DFT results

At the DFT (PBEsol) level, ordered ZnSe<sub>0.5</sub>Te<sub>0.5</sub> (No. 160) (biaxially strained by +3% in the (0001) plane) shows a V/N of 26.1 Å³/atom.
At the HISS level, AuCuGa<sub>2</sub>Te<sub>2</sub>Se<sub>2</sub> (No. 5) shows a harmonic mean of the directional hole effective masses of 0.223 m0 and an alloy formation enthalpy from the I-42m parent compounds AuCuGa<sub>2</sub>Te<sub>4</sub> and AuCuGa<sub>2</sub>Se<sub>4</sub> of 11.95 meV atom⁻¹.
According to r2SCAN+SOC, TiAuZnAl (Pmmm) has a formation energy of -0.43 eV per atom.
According to DFT (PBEsol), ZnP<sub>2</sub> (No. 33) has a calculated minimum direct energy gap of 1.747 eV. Experimentally, ZnP2 (P43212) has a smallest direct gap of 2.46 eV (at an unstated temperature).
At the DFT (PBEsol) level, ZrTaAl (Imma) shows an isotropic aggregate V<sub>P</sub> of 5.254 km s⁻¹, a S-wave velocity of the polycrystalline material of 2.963 km s⁻¹ and an elastic-constant Debye temperature T<sub>D</sub> of 369.3 K.
According to rVV10, Br<sub>3</sub>F (No. 36) (external pressure of 4 GPa) has a V/N of 23.0 Å³/atom.
At the PBEsol+U level, Mn2GeS4 (I-42m) shows a total magnetic moment per atom of 0.00 μB per atom.
According to DFT (PBEsol), RbKZn<sub>2</sub>P<sub>2</sub> (No. 164) has a m<sub>e</sub>* of 0.14 m0.
At the HSE06+D3(BJ) level, NbS<sub>2</sub> (No. 194) (keeping the NbSe<sub>2</sub> lattice) (remark: without LO-TO splitting) shows a highest phonon wavenumber at q = 0 (without LO–TO splitting) of 417 cm-1. In experiments on unstrained NbS2 (3-layer polytype, R3m), the highest zone-centre phonon is 450 cm⁻¹ (Raman spectroscopy).
At the DFT (PBEsol) level, InGa3AlP5 (R3m) shows a c<sub>13</sub> of 41.37 GPa, a c<sub>33</sub> of 163.4 GPa, a c<sub>44</sub> of 40.09 GPa, a Poisson's ratio (Voigt–Reuss–Hill average) of 0.261, an empirically predicted hardness H<sub>V</sub> of 6.899 GPa and an isotropic aggregate V<sub>P</sub> of 5.972 km s⁻¹.
According to r2SCAN+D3(BJ), MgCdZn<sub>5</sub>S<sub>7</sub> (No. 160) has a formation energy of -1.08 eV per atom.
At the r2SCAN meta-GGA level, InGaY2N4 (R3m) (+2.4% uniaxial strain along [11-20]) (remark: doubtful) shows an average high-frequency dielectric constant of 6.900 and a polarization-averaged long-wavelength refractive index of 2.627.
According to rev-vdW-DF2, CuPd<sub>2</sub>Al<sub>4</sub> (No. 65) has a formation energy of -0.56 eV per atom.
According to r2SCAN meta-GGA, SrGa<sub>4</sub>Se<sub>7</sub> (No. 15) has a static ε<sub>r</sub> of 11.2.
At the WC level, RbNaHgF<sub>6</sub> (No. 149) (remark: doubtful: a missing or small moment may come from starting with too little spin, or none) shows an electronic density of states near the Fermi level (within about 0.2 eV) of 1.225 states/eV per atom.
According to HSE06 hybrid DFT, CsKPF6 (P3m1) has a formation energy of -2.49 eV per atom.
According to r2SCAN meta-GGA, VMo<sub>3</sub>Ru<sub>4</sub> (No. 187) has a calculated energy band gap of 0.00 eV.
According to r2SCAN meta-GGA, RhPt<sub>2</sub>Sn<sub>2</sub> (No. 164) has a V/N of 19.1 Å³/atom.
At the PBEsol+SOC level, chalcopyrite ZnSnN<sub>2</sub> (No. 122) (remark: doubtful: the gap is so narrow that the bands may be crossed or inverted) shows a calculated minimum direct energy gap of 0.025 eV.
At the r2SCAN meta-GGA level, Cd3Se2Te (P3m1) (+3% biaxial strain in the (0001) plane, other dimensions held) shows an E<sub>strained</sub> − E<sub>unstrained</sub> of 17.23 meV atom⁻¹ and an average in-plane normal stress (+ tensile, − compressive) of 2.788 GPa.
According to HSE06 hybrid DFT, Zr<sub>4</sub>Si<sub>4</sub>Se<sub>3</sub>S (No. 107) has a calculated energy band gap of 0.00 eV.
According to SevenNet-0 (machine-learned potential), Ti<sub>2</sub>NiB<sub>2</sub> (No. 65) has a lowest zone-center optical phonon frequency (negative if imaginary) of 167.9 cm-1.
At the LDA (VWN) level, LaAgSb (No. 187) shows a calculated energy band gap of 0.00 eV.
At the SevenNet-0 (machine-learned potential) level, Rb<sub>2</sub>ZnO<sub>2</sub> (No. 72) (remark: without LO-TO splitting) shows a highest phonon wavenumber at q = 0 (without LO–TO splitting) of 439 cm-1.